First-principles data

Calculations on In-site Cd (site 1 of 5) in triclinic AlIn5Sb6 (P1) (1/10 substitution) with vdW-DF2 (remark: doubtful: it includes the strain energy of another functional's geometry) yield a substitution energy of 0.37 eV. Calculations on a neutral vacant Al site in orthorhombic AlCu3 (Pmmm) (Al-rich limit, 32-atom supercell) with r²SCAN yield a formation energy of 1.66 eV. Calculations on monoclinic NbTaScLaO8 (Cm) with SevenNet-l3i5 (machine-learned potential) yield a shear modulus (Hill average) of 40.91 GPa, a Young's modulus (Hill average) of 105.4 GPa, a highest zone-centre vibration of the computed cell of 874.3 cm⁻¹, a Poisson's ratio (Hill average) of 0.288, a longitudinal speed of sound in a polycrystal of 4.871 km/s and a transverse speed of sound in a polycrystal of 2.659 km/s. Calculations on neutral Mg on the Li site (site 1 of 5) in orthorhombic Li4Mg2SiSn (Cmm2) (supercell size: 32 atoms) with PBE (remark: doubtful) yield a net spin moment of the cell of 0.409 μB and a largest spin moment on one atom of 0.009 μB. Calculations on BaSr3Si8 (R32) with PBE+D3 (remark: doubtful: it includes the strain energy of another functional's geometry) yield an energy of mixing from BaSi2 and SrSi2 in the P4332 structure of 2.11 meV/atom. Calculations on Se-site As (site 1 of 2) in 3R-molybdenum diselenide (-0.75% biaxial strain in the (0001) plane, 1/24 doping) with PBE+D3(BJ) yield a substitution energy of 1.39 eV. With r²SCAN, we obtain for tetragonal BiLa2O2 (I4/mmm) a lattice constant a of 4.073 Å and a lattice constant c of 14.21 Å. Measurements on it find a = 4.084 Å (powder). Calculations on the (0001) surface of α-quartz SiO2 (P3121) (9.2 Å film) with HSE06@PBE yield an ionization energy of 9.77 eV. When SiO2 (amorphous) is measured, the ionisation energy is 9.4 eV. With LDA, we obtain for normal spinel MgAl2O4 a volume of 9.2 Å³ per atom. Experimentally, MgAl2O4 (Fd-3m) has a volume of 9.45 Å³/atom (diffraction). With HSE06@PBE, we obtain for the (0001) surface of alpha-Al2O3 (R-3c) (6.5 Å film) an electron affinity of 1.55 eV. Measurements on Al2O3 (phase not stated) find an electron affinity of 1.35 eV. Calculations on orthorhombic Ge2NBr (Pmn2_1) with rVV10 (remark: without LO-TO splitting) yield a highest zone-center phonon of 562 cm⁻¹. Calculations on S-site Sb (next to 1 Hf and 2 Sn) in orthorhombic SnHfS4 (Imma) (1/16 substitution) with PW91 (remark: doubtful: it includes the strain energy of another functional's geometry) yield a substitution energy of 0.99 eV. With PBE, we obtain for In4Al4As3PBi4 (Imm2) (remark: doubtful: it includes the strain energy of another functional's geometry) an energy of mixing from InAlAsBi and InAlPBi in the Pmm2 structure of 0.919 meV/atom. With r²SCAN, we obtain for neutral H in an interstitial position in cubic rubidium hexachloroplumbate (Fm-3m) (36-atom supercell, elemental reference states) (remark: doubtful: the cell's symmetry or starting geometry may have kept it from a lower structure) a formation energy of 2.13 eV. Calculations on rhombohedral sodium bismuth sulfide (11-20) (R-3m) (8.1 Å thick film) with revTPSS yield an ionization energy of 4.87 eV. Calculations on a (11-20) thin film of cadmium germanium nitride (thickness: approx. 8 Å, indexing: ordered cell, substitution: Hg for outermost Cd) with HSEsol yield an ionization energy of 6.02 eV. Calculations on hexagonal TiAgGe (10-10) (P-62m) (11.7 Å thick film) with PBE yield a surface energy of 1.26 J/m². With LDA, we obtain for gamma-titanium aluminide (1 0 1) (P4/mmm) (6.9 Å thick film) a calculated band gap of 0.00 eV. Experimentally, bulk TiAl (phase not stated) has a band gap of 0 eV (metallic, no gap). With rev-vdW-DF2, we obtain for trigonal SnTaS2Se2 (P3m1) a formation energy of -0.63 eV per atom. Calculations on an atomically thin sheet of Janus SnSSe (P3m1) (2L) with LDA (VWN) yield a calculated band gap of 0.68 eV. When SnSSe (alloy, P-3m1) is measured, the band gap is 1.59 eV (nanostructure, diffuse reflectance). Calculations on the (11-20) surface of Ga2CS (R3m) (3.5 Å film) with PBE+D3(BJ) yield a calculated band gap of 1.54 eV. With PBE, we obtain for hexagonal AlTaTiC (11-20) (P6_3mc) (6.1 Å thick film) a work function of 3.48 eV. With PW91, we obtain for tetragonal ordered Hf0.5Ti0.5O2 (1 0 0) (I-4m2) (5.8 Å thick film) (remark: doubtful: it includes the strain energy of another functional's geometry) a surface energy of 0.76 J/m². Calculations on a neutral Ta vacancy (site 1 of 2) in 4Hb-TaSe2 (P63/mmc) (36-atom cell, Se-rich) with PET-OMat-S (machine-learned potential) (remark: doubtful: it includes the strain energy of another functional's geometry) yield a formation energy of 0.93 eV.